First-principles data

tetragonal Ca1 O6 Sr1 Ti2 (I4̄2m), -1% axial strain in the [110] direction by rigid-ion Morse (force field) -> V/N 11.7 Å³/atom
monoclinic B4 Co1 Fe2 Ni1 (Pm) by PET-OMat-S (machine-learned potential) -> V/N 7.9 Å³/atom
tetragonal Dy2 Mg1 Ni2 (P4/mbm) by DFT-PBE -> V/N 20.0 Å³/atom
orthorhombic Mo1 S6 Se2 W3 (Imm2), biaxial ε∥ = +2%, (010) plane by DFT (LDA) -> V/N 18.2 Å³/atom
Ge2Si (P3m1) by PET-MAD-S 1.6 (machine-learned potential) -> V/N 21.9 Å³/atom
monoclinic Ag1 Ga1 Se1 Te1 (Cc) by MACE-MPA-0 (machine-learned potential) -> V/N 28.7 Å³/atom
trigonal Cu2 Ga1 In1 O4 (P3̄m1), biaxial ε∥ = +2%, (101̄0) plane by DFT-PBE -> V/N 13.1 Å³/atom
cubic Re1 Ru1 Ta2 (Fm3̄m) by DFT-PBEsol -> V/N 15.7 Å³/atom
Ge5Si3 (P3m1), +1.2% uniaxial strain along [1-100] by Tersoff (force field) -> V/N 21.7 Å³/atom
orthorhombic O6 Si2 Ti1 (C222) by DFT (LDA) -> V/N 15.2 Å³/atom
monoclinic In2 N6 Sc3 Y1 (Cm), -2.25% axial strain in the [100] direction by MACE-MPA-0 (machine-learned potential) -> V/N 12.3 Å³/atom
zinc-blende GaSb (F-43m), +1.5% biaxial strain in the (001) plane by MACE-MPA-0 (machine-learned potential) -> V/N 30.2 Å³/atom
cubic germanium telluride by rSCAN -> V/N 26.6 Å³/atom [expt.: volume 26.81 Å³/atom (diffraction)]
BaSrOSe (P4/mmm), at 2 GPa by MS2 -> V/N 26.3 Å³/atom
cubic C1 Pt1 Si1 (F4̄3m) by DFT-PBEsol -> V/N 13.3 Å³/atom
hexagonal Ge2 Si1 Sn1 (P6₃mc), biaxial ε∥ = -0.8%, (0001) plane by GFN1-xTB (tight binding) -> V/N 25.5 Å³/atom
monoclinic Ni1 Pt7 (P2/m), biaxial ε∥ = +2%, (001) plane by DFT-PBEsol -> V/N 14.8 Å³/atom
hexagonal In1 S2 Ta1 (P6̄m2) by MACE-MPA-0 (machine-learned potential) -> V/N 21.8 Å³/atom
cubic O4 Si1 Sn1 (F4̄3m) by rev-vdW-DF2 -> V/N 22.7 Å³/atom
orthorhombic Si4 Ti1 V1 (Amm2), +1.5% axial strain in the [001] direction by PET-OMat-S (machine-learned potential) -> V/N 13.9 Å³/atom
eta-Hf3N2 (R-3m) by rev-vdW-DF2 -> V/N 13.8 Å³/atom
hexagonal Ga1 In1 N2 (P6₃mc), at 8 GPa by DFT-PBEsol -> V/N 12.0 Å³/atom
orthorhombic Ag3 Al2 Ni3 (Pmm2), biaxial ε∥ = +2%, (001) plane by EAM (force field) -> V/N 15.4 Å³/atom
monoclinic C5 Ta3 W2 (C2/m), biaxial ε∥ = -1.5%, (001) plane by PET-OMat-S (machine-learned potential) -> V/N 10.8 Å³/atom
Ga3PAs2 (Cm) by GFN1-xTB (tight binding) -> V/N 23.5 Å³/atom
tetragonal Ge1 O2 Pb1 (P4mm), at 3 GPa by DFT-PBEsol -> V/N 15.0 Å³/atom
orthorhombic Co8 P5 Sr1 (Pmmn) by DFT-PBE -> V/N 12.3 Å³/atom
trigonal As5 Ga2 In4 P1 (P3m1) by DFT (LDA) -> V/N 25.4 Å³/atom
hexagonal Mo1 N2 Ti1 (P6̄m2), +0.5% axial strain in the [0001] direction by DFT-PBE -> V/N 10.0 Å³/atom
rhombohedral Ga3 In1 O6 (R3) by PET-OMAD-S (machine-learned potential) -> V/N 10.4 Å³/atom
orthorhombic C1 Si2 Sn1 (Pmm2), at 10 GPa by optB88-vdW -> V/N 16.4 Å³/atom
tetragonal Lu2 Mn1 O4 (P4/ncc) by PBE+U -> V/N 13.1 Å³/atom